GGA-PBE gives ordered SrZr0.5Ti0.5O3 (P4mm, No. 99) (remark: doubtful: it includes the strain energy of another functional's geometry) an energy relative to the Amm2 structure of 7.30 meV/atom. GGA-PBEsol gives RuCo2Ni2Si10 (R3m, No. 160) (at 1.5 GPa) a computed band gap of 0.00 eV. GGA-PBE predicts that ordered In0.5Ga0.25Al0.25As (Pmm2, No. 25) (+1.5% (100) biaxial strain) has an energy relative to the unstrained cell of 3.681 meV/atom and a mean in-plane stress, positive in tension of 1.563 GPa. SevenNet-l3i5 (machine-learned potential) predicts that AgMo3 (Cmmm, No. 65) has a shear modulus (Hill average) of 30.03 GPa, a Young's modulus (Hill average) of 85.69 GPa, a Poisson's ratio (Hill average) of 0.427, a longitudinal speed of sound in a polycrystal of 4.835 km/s, a transverse speed of sound in a polycrystal of 1.728 km/s and an elastic Debye temperature of 230.4 K. vdW-DF gives PdCuTi4 (P4/mmm) (on the lattice of PdCuAl4) a density of states within about 0.2 eV of the Fermi level of 1.667 states/eV per atom. GGA-PBEsol gives ordered Si0.25Ge0.75C (P-43m, No. 215) (under uniaxial strain of -1% in the [001] direction) a volume of 11.4 Å³ per atom. PBE+D3(BJ) gives ordered W0.5Mo0.5SSe (P-3m1, No. 164) a computed band gap of 0.30 eV. In the lab, W0.5Mo0.5SSe (alloy, P63/mmc) shows an optical gap of 1.74 eV (nanostructure, UV-Vis absorbance). r²SCAN predicts that GaAlAs2 (P1) (P1 order) has a density of 4.486 g/cm³, a mean distance to the nearest neighbour of 2.454 Å, a lattice constant a of 6.947 Å, a lattice constant b of 8.021 Å and a lattice constant c of 8.022 Å.